Calculated properties

Q: What does OFR2 give for ordered In0.25Al0.75P0.75As0.25 [Pmm2, No. 25]?
A: The theoretical largest eigenvalue gap in the neighborhood of the Fermi level is 1.506 eV and the theoretical ε(lowest unoccupied) − ε(highest occupied) is 1.506 eV.

Q: What does r2SCAN give for a sheet of CaI6Sr2?
A: The theoretical largest eigenvalue gap in the neighborhood of the Fermi level is 4.647 eV and the theoretical ε(lowest unoccupied) − ε(highest occupied) is 4.647 eV.

Task: estimate the r2SCAN result for a Se dopant on a Mg site in trimagnesium dinitride [Ia-3, No. 206] (site fraction 1/24).
Answer: theoretical largest eigenvalue gap in the neighborhood of the Fermi level 1.273 eV and theoretical ε(lowest unoccupied) − ε(highest occupied) 1.273 eV
In the lab, undoped Mg3N2 (Ia-3) shows a band gap of 2.8 eV.

Task: estimate the HSE06 result for Sn substituting for Al (site 2 of 2) in LiAgAl2Se4 [I-4] (1 in 8).
Answer: theoretical largest eigenvalue gap in the neighborhood of the Fermi level 1.392 eV, theoretical ε(lowest unoccupied) − ε(highest occupied) 0.338 eV, net magnetic moment of the simulation cell (spin only) 0.998 μB and maximum site-projected spin moment 0.188 μB